compound, space group, system, theory, remark, result, experiment
As4SeS3Cl4, Cm, -, HSE06+D3(BJ), doubtful: the cell and its end members may not have kept one structure, mixing energy relative to AsSCl and AsSeCl in the P21/m structure -12.22 meV per atom, -
MgSb2O6, P-31m, -, AFQMC, -, cohesive energy (E_coh) 4.497 eV per atom, -
HgGa4Sb4Te, R3m, -, PET-OMat-S (machine-learned potential), -, E_form -0.14 eV per atom, -
CuAl3, Pmmn, -, OFR2, -, computed E_gap 0.00 eV, -
Ta2Nb2CN, P-3m1, -, PET-MAD-S 1.6 (machine-learned potential), -, elastic stiffness c44 53.03 GPa; Poisson's ratio (Hill) 0.353; polycrystalline longitudinal sound velocity 5.338 km s⁻¹; transverse acoustic velocity v_T in polycrystalline form 2.544 km s⁻¹; Debye temperature Θ_D from the average sound velocity 355.5 K, -
In2Al2AsSb3, P3m1, -, rev-vdW-DF2, doubtful: it includes the strain energy of another functional's geometry, E_form -0.13 eV per atom, -
Sc2O3, P63/mmc, -, DFT (PBEsol), without LO-TO splitting, highest-frequency Γ mode without LO–TO splitting 663 cm^-1, "Sc2O3 (Ia-3): highest zone-centre phonon = 669 cm⁻¹ (powder, Raman)"
zinc-blende MgSe, F-43m, +3% biaxial strain in the (110) plane, DFT-LDA, -, strain energy 10.94 meV per atom; mean in-plane stress (negative in compression) 2.432 GPa, -
MgCdHg2S4, Pm, -, AM05, -, direction-averaged hole mass m_h (harmonic mean) 0.296 m_0, -
K2InBiI4Br2, P1, -, HSE06 hybrid DFT, -, highest zone-center phonon frequency of the computed cell 133.4 cm^-1; mixing energy relative to K2InBiBr6 and K2InBiI6 in the R3 structure 4.387 meV per atom, -
Ta3Nb2W, Cmmm, -, DFT (PBEsol), -, cell volume per atom 17.2 Å³/atom, -
HfWTi2Si4, Pm, -, AM05, -, density of states within about 0.2 eV of the Fermi energy 0.516 states/eV per atom, -
Co2MnSb, Fm-3m, on the lattice of Co2MnGa, DFT (PBEsol), -, magnetic moment per atom 1.29 μ_B/atom, -
WTa2, P-1, -, DFT (PBEsol), -, lowest Γ-point phonon frequency excluding acoustic modes (imaginary reported as negative) 105.5 cm^-1, -
HgZnTe2, I-42d, at 1.5 GPa, HSE06 hybrid DFT, -, lowest Γ-point phonon frequency excluding acoustic modes (imaginary reported as negative) 28.66 cm^-1, -
MnCuZn6, P4/mmm, -1% biaxial strain in the (001) plane, HSE06 hybrid DFT, without LO-TO splitting, highest-frequency Γ mode without LO–TO splitting 210 cm^-1, -
CdHg2ZnTe4, R3m, -, DFT-LDA, -, cell volume per atom 31.9 Å³/atom, -
Mg2Cd3Se5, I-4m2, +0.5% biaxial strain in the (001) plane, DFT (PBEsol), -, cell volume per atom 27.4 Å³/atom, -
Pt2Mo-type VNi2, -, +1% uniaxial strain along [001], LDA (VWN), -, density of states within about 0.2 eV of the Fermi energy 0.866 states/eV per atom; ⟨v_F⟩ 3.436 10⁵ m/s, -
CdPbAs2, P-4m2, on the lattice of CdSnAs2, DFT (PBEsol), -, density of states within about 0.2 eV of the Fermi energy 0.132 states/eV per atom, -
ScWN3, P21/m, on the lattice of YWN3, r2SCAN meta-GGA, -, average nearest-neighbor distance ⟨d_NN⟩ 1.946 angstrom; average distance from the Sc site to its 6 nearest neighbors 2.338 angstrom, -
Al4NAs3, Pmm2, -, HSE03, -, density of states within about 0.2 eV of the Fermi energy 0.018 states/eV per atom, -
CuGe2Bi3, Imm2, -, DFT (PBEsol), -, cell volume per atom 30.4 Å³/atom, -
Ta4Cr3, I4/mmm, -, DFT (PBEsol), without LO-TO splitting, highest-frequency Γ mode without LO–TO splitting 282 cm^-1, -
CuSiPS, R3m, -, DFT (PBEsol), -, lowest Γ-point phonon frequency excluding acoustic modes (imaginary reported as negative) 87.00 cm^-1; basal-plane (⊥ c) lattice thermal conductivity at T = 300 K 23.38 W m-1 K-1, -
CdPbF6, R-3, on the lattice of MgPbF6, GW (G₀W₀@HSE06), -, computed E_gap 6.06 eV, -
Rb2OsO2F4, C2/m, +2.25% shear strain between [010] and [100], r2SCAN+D3(BJ)-ATM, without LO-TO splitting, highest-frequency Γ mode without LO–TO splitting 957 cm^-1, -
InAuSb2, P3m1, -, DFT-LDA, -, E_form 0.11 eV per atom, -
K4CaSnSe2Te2, Pm, on the lattice of K4SnPbSe2Te2, DFT (PBEsol), -, lowest Γ-point phonon frequency excluding acoustic modes (imaginary reported as negative) 30.28 cm^-1, -
MgZn5S6, Pmm2, -, PET-OMAD-S+D3(BJ) (machine-learned potential), -, arithmetic mean of the Voigt and Reuss shear moduli 29.03 GPa; polycrystalline Young's modulus (Hill) 77.39 GPa; Poisson's ratio (Hill) 0.333; polycrystalline longitudinal sound velocity 5.436 km s⁻¹; transverse acoustic velocity v_T in polycrystalline form 2.721 km s⁻¹; Debye temperature Θ_D from the average sound velocity 339.5 K, -
Zn6S3Se2Te, P3m1, -0.75% biaxial strain in the (0001) plane, Stillinger-Weber (force field), -, lowest Γ-point phonon frequency excluding acoustic modes (imaginary reported as negative) 38.38 cm^-1, -
AgCu2InS4, I-42m, on the lattice of AgCu2GaS4, r2SCAN meta-GGA, -, ρ(300 K) 45.5 μΩ cm, -